Simulation summary

1. Ca₄Ta₂O₉ [#14], pH: 7: a Pourbaix diagram (r2SCAN, with tabulated energies of ions and oxides) thermodynamic driving force for aqueous decomposition at pH 7 and a potential of 1.23 V 0.22 eV per atom, mole fraction of constituent elements other than O and H leached or evolved as gas at 1.23 V, pH 7 58 %, PBR based on oxygen-containing solid products (pH 7, 1.23 V) 0.5
2. Sr16UTa6TcO24N8 [P1], pH: 7: a Pourbaix diagram (r2SCAN, with tabulated energies of ions and oxides) thermodynamic driving force for aqueous decomposition at pH 7 and a potential of 1.23 V 1.22 eV per atom, mole fraction of constituent elements other than O and H leached or evolved as gas at 1.23 V, pH 7 73 %, PBR based on oxygen-containing solid products (pH 7, 1.23 V) 0.5